We ran MACE-MPA-0 (machine-learned potential) on trigonal Mo2N3Zr in P-3m1 and found that its cell volume per atom is 11.0 Å3/atom. As measured, Tm (P63/mmc) has a volume of 30.27 Å³/atom (diffraction). When hcp Tm is calculated with GGA-PBEsol, the cell volume per atom is 30.9 Å3/atom. We ran r²SCAN on trigonal As5Ga6P in P3m1 (-2.4% biaxial strain in the (10-10) plane) and found that its direction-averaged hole mass mh (harmonic mean) is 0.186 m_0, its strain energy per atom is 14.59 meV/atom and its direction-averaged in-plane stress σip (positive for tension) is -4.358 GPa. We ran PET-OMat-S (machine-learned potential) on cubic C3NTi4 in Pm-3m and found that its cell volume per atom is 10.0 Å3/atom. When Sr2CaCl6 in I4/mmm is calculated with GGA-PBE, the me* is 0.44 m_0. We ran GGA-PBE on rutile O2Sn in P4_2/mnm (+1.2% biaxial strain in the (110) plane) and found that its lowest zone-center optical phonon frequency (negative if imaginary) is 119.6 cm⁻¹. When rhombohedral AlB4Sb5 in R3m is calculated with PET-MAD-S 1.6 (machine-learned potential) (remark: without LO-TO splitting), the highest Γ-point phonon frequency is 591 cm⁻¹. When orthorhombic ClP2SrTa in Ima2 (+1.2% biaxial strain in the (001) plane) is calculated with GGA-PBEsol, the longest center-to-vertex distance in the Sr coordination polyhedron is 3.662 Å and the εzz (z normal to the (001) plane) is -1.671 %. As measured, CuBr (F-43m) has a band gap of 2.94 eV (298 K). When CuBr in P63mc is calculated with HSE, the calculated minimum vertical band gap is 2.257 eV. When TiSiO4 in P-3m1 (at 8 GPa) is calculated with rigid-ion Morse (force field), the cell volume per atom is 18.7 Å3/atom. In experiments on unstrained InSb (F-43m), the volume is 34.12 Å³/atom (diffraction). When InSb in Pmmn (-2.25% uniaxial strain along [100]) is calculated with GGA-PBE, the cell volume per atom is 28.1 Å3/atom. We ran MACE-MPA-0 (machine-learned potential) on orthorhombic Ag5PdSn2 in Pmm2 and found that its cell volume per atom is 18.9 Å3/atom.